DFT results

1. CdPbSe2 (P3m1): PET-OMat-S (machine-learned potential) (remark: without LO-TO splitting) highest Γ-point phonon frequency 164 1/cm
2. magnesium zinc fluoride (MgZnF4) (Cmmm, orthorhombic), -1.6% uniaxial strain along [010]: DFT-LDA (remark: without LO-TO splitting) highest Γ-point phonon frequency 545 1/cm
3. fluorite-type PtSn2: r²SCAN (remark: without LO-TO splitting) highest Γ-point phonon frequency 142 1/cm
4. beta-tin(IV) nitride: PET-OMat-S+D3(BJ) (machine-learned potential) (remark: without LO-TO splitting) highest Γ-point phonon frequency 755 1/cm
5. paraelectric LN: GGA-PBEsol (remark: without LO-TO splitting) highest Γ-point phonon frequency 872 1/cm [lab value: LiNbO3 (R-3): highest zone-centre phonon 738 cm⁻¹ (powder, Raman scattering)]
6. hafnium zirconium nitride (Hf2Zr3N5) (C2/m, monoclinic): PET-OMat-S (machine-learned potential) (remark: without LO-TO splitting) highest Γ-point phonon frequency 498 1/cm
7. indium aluminum sulfide (InAlS3) (R32, rhombohedral): MACE-MPA-0+D3(BJ) (machine-learned potential) (remark: without LO-TO splitting) highest Γ-point phonon frequency 361 1/cm
8. Pt-Cu-Al compound PtCuAl3 (P3m1, trigonal), +1% biaxial strain in the (0001) plane: EAM (force field) (remark: without LO-TO splitting) highest Γ-point phonon frequency 323 1/cm
9. CsMgBr3 (P63/mmc), on the lattice of CsCdBr3: GGA-PBEsol (remark: without LO-TO splitting) highest Γ-point phonon frequency 308 1/cm
10. Hf2CN (P4/mmm, tetragonal): PET-MAD-S 1.6 (machine-learned potential) (remark: without LO-TO splitting) highest Γ-point phonon frequency 518 1/cm
11. CuPt-ordered GaAlAs2: GFN1-xTB (tight binding) (remark: without LO-TO splitting) highest Γ-point phonon frequency 323 1/cm
12. MgSiNSb (P3m1, trigonal): SevenNet-0+D3(BJ) (machine-learned potential) (remark: doubtful: it relaxed to a cell whose proportions differ from the given one's by over 8%; without LO-TO splitting) highest Γ-point phonon frequency 831 1/cm
13. L10 PtZn (P4/mmm), at 12 GPa: GGA-PBE (remark: without LO-TO splitting) highest Γ-point phonon frequency 222 1/cm
14. magnesium zinc oxide (Mg2ZnO3) (P-3m1, trigonal), +2% uniaxial strain along [0001]: rigid-ion Morse (force field) (remark: without LO-TO splitting) highest Γ-point phonon frequency 701 1/cm
15. indium aluminum phosphide (In2AlP3) (I-4m2, tetragonal): GGA-PBE (remark: without LO-TO splitting) highest Γ-point phonon frequency 397 1/cm
16. MgZnO2 (P-4m2), +0.5% biaxial strain in the (001) plane: rigid-ion Morse (force field) (remark: without LO-TO splitting) highest Γ-point phonon frequency 602 1/cm
17. SrHfO3 (strontium hafnate) (Imma, orthorhombic), +1% uniaxial strain along [100], other dimensions held: GGA-PBEsol (remark: without LO-TO splitting) highest Γ-point phonon frequency 810 1/cm
18. CaCd2Sb2 (P-3m1): PBEsol+D3(BJ) (remark: without LO-TO splitting) highest Γ-point phonon frequency 180 1/cm
19. SC16 gallium(III) arsenide (Pa-3, cubic), at 2 GPa: PET-OMat-S (machine-learned potential) (remark: without LO-TO splitting) highest Γ-point phonon frequency 246 1/cm [lab value: GaAs (F-43m) at ambient pressure: highest zone-centre phonon 267.5 cm⁻¹ (zone-centre TO phonon)]
20. 1T-HfSe2 (P-3m1): rev-vdW-DF2 (remark: without LO-TO splitting) highest Γ-point phonon frequency 215 1/cm
21. 2H-WSe2 (P63/mmc): rev-vdW-DF2 (remark: without LO-TO splitting) highest Γ-point phonon frequency 300 1/cm [lab value: highest zone-centre phonon 310 cm⁻¹ (resonant Raman scattering)]
22. zinc mercury iodide (ZnHgI4) (P-4m2, tetragonal), +2.4% biaxial strain in the (001) plane: PET-OMat-S+D3(BJ) (machine-learned potential) (remark: without LO-TO splitting) highest Γ-point phonon frequency 187 1/cm
23. MoSSe (P-6m2), -2.4% uniaxial strain along [1-100], other dimensions held: CHGNet 0.3.0+D3(BJ) (machine-learned potential) (remark: without LO-TO splitting) highest Γ-point phonon frequency 414 1/cm [lab value: MoSSe (Janus 2H-type monolayer, P3m1): highest zone-centre phonon 441 cm⁻¹ (monolayer, 298 K, Raman)]
24. Pt4SiGe3 (Pm, monoclinic): PET-OMat-S (machine-learned potential) (remark: without LO-TO splitting) highest Γ-point phonon frequency 358 1/cm
25. Hg2NBr (bromide of Millon's base) (R3m, rhombohedral), at 2 GPa: PBE+D3(BJ) (remark: without LO-TO splitting) highest Γ-point phonon frequency 465 1/cm
26. Y2GaN3 (P3m1): SevenNet-l3i5 (machine-learned potential) (remark: without LO-TO splitting) highest Γ-point phonon frequency 606 1/cm
27. SrGa2 (strontium digallide) (P6/mmm, hexagonal), -4.5% uniaxial strain along [1-100]: r²SCAN (remark: without LO-TO splitting) highest Γ-point phonon frequency 250 1/cm
28. NaBiHf2O6 (R3): GGA-PBEsol (remark: without LO-TO splitting) highest Γ-point phonon frequency 782 1/cm
29. strontium copper phosphide (SrCuP) (P63/mmc, hexagonal): r²SCAN (remark: without LO-TO splitting) highest Γ-point phonon frequency 263 1/cm
30. Al4P2AsSb (P-42m, tetragonal): GFN1-xTB (tight binding) (remark: without LO-TO splitting) highest Γ-point phonon frequency 392 1/cm
31. lead zirconium tantalum oxide (Pb2ZrTaO6) (Fm-3m, cubic): MACE-MPA-0 (machine-learned potential) (remark: without LO-TO splitting) highest Γ-point phonon frequency 673 1/cm
32. cadmium mercury sulfide (Cd4HgS5) (Imm2, orthorhombic), +2% biaxial strain in the (001) plane: Stillinger-Weber (force field) (remark: without LO-TO splitting) highest Γ-point phonon frequency 375 1/cm